First-principles data

rhombohedral GeTe, +1% biaxial strain in the (0001) plane / HSE06@PBE / computed largest energy gap near the Fermi level 0.699 eV / computed E_gap (HOMO-LUMO) 0.699 eV; vs measured: unstrained GeTe (R3m): optical gap 0.5 eV
cinnabar-type HgSe / HSE06@PBE / computed largest energy gap near the Fermi level 1.105 eV / computed E_gap (HOMO-LUMO) 1.105 eV; vs measured: HgSe (F-43m): band gap 0.0 eV (zero-gap material)
Rb2GeS3 in C2/m, Br substituting for S (site 1 of 3), 16.7% Br / PBE+D3 / computed largest energy gap near the Fermi level 0.883 eV / computed E_gap (HOMO-LUMO) 0.218 eV
YSc2N3 in C2/m, no. 12, neutral Y monovacancy, supercell of 24 atoms / PBE (remark: doubtful: the moment doesn't fit the electron count, so bands are partly filled on this k-mesh) / computed largest energy gap near the Fermi level 0.583 eV / computed E_gap (HOMO-LUMO) 0.000 eV
Al6As5Sb in P3m1, no. 156 / r²SCAN0 / computed largest energy gap near the Fermi level 2.151 eV / computed E_gap (HOMO-LUMO) 2.151 eV
Ge11Si3 in Cm, no. 8 / PBE / computed largest energy gap near the Fermi level 0.212 eV / computed E_gap (HOMO-LUMO) 0.212 eV
Cd5ZnSSe5 in Pm, Al substituting for Cd (site 1 of 5), 10% Al / PBE / computed largest energy gap near the Fermi level 0.535 eV / computed E_gap (HOMO-LUMO) 0.000 eV
Ga4Al4P3As5 in Pm, no. 6, Sn atom occupying a Ga lattice site (site 4 of 4), 1-in-8 replacement / PBEsol (remark: doubtful) / computed largest energy gap near the Fermi level 0.592 eV
ZnV2O6 in C2, Mo substituting for V, 1 in 8 / PBE / computed largest energy gap near the Fermi level 2.372 eV / computed E_gap (HOMO-LUMO) 0.000 eV; vs measured: undoped ZnV2O6 (C2/m): band gap 2.09 eV (powder, diffuse reflectance)
Mg2GeSiO6 in R3, no. 146 / HSE03 / computed largest energy gap near the Fermi level 5.984 eV / computed E_gap (HOMO-LUMO) 5.984 eV
bct C in I4/mmm, no. 139, substitutional P atom, 1-in-32 replacement / PBE+D3 / computed largest energy gap near the Fermi level 2.045 eV / computed E_gap (HOMO-LUMO) 0.000 eV; vs measured: undoped C (diamond, Fd-3m): band gap 5.48 eV (CVD)
WSeTe in P-6m2, under -0.5% of biaxial strain in the (0001) plane / HSE06@PBE / computed largest energy gap near the Fermi level 1.079 eV / computed E_gap (HOMO-LUMO) 1.079 eV
orthorhombic CaCl2 in Pnnm, no. 58, Sb atom occupying a Ca lattice site, with 25% antimony / HSE06@PBE / computed largest energy gap near the Fermi level 2.165 eV / computed E_gap (HOMO-LUMO) 1.444 eV / M_tot per cell 1 μB / maximum spin magnetic moment on a single atom 0.348 μB; vs measured: undoped CaCl2 (Pnnm): band gap 10.5 eV (single crystal, XPS and quantum yield)
Mg2GeSiN4 in Pc, no. 7, O atom occupying a N lattice site (site 4 of 4), 1-in-16 replacement / r2SCAN / computed largest energy gap near the Fermi level 2.192 eV / computed E_gap (HOMO-LUMO) 0.659 eV
HgZnS2 in P3m1, no. 156, Al atom occupying a Zn lattice site, 1-in-9 replacement / LDA / computed largest energy gap near the Fermi level 0.374 eV / computed E_gap (HOMO-LUMO) 0.000 eV
MoWO6 in P4mm, no. 99, neutral O monovacancy (next to 1 W), supercell of 32 atoms / PBEsol (remark: doubtful: the moment doesn't fit the electron count, so bands are partly filled on this k-mesh) / computed largest energy gap near the Fermi level 0.349 eV / computed E_gap (HOMO-LUMO) 0.000 eV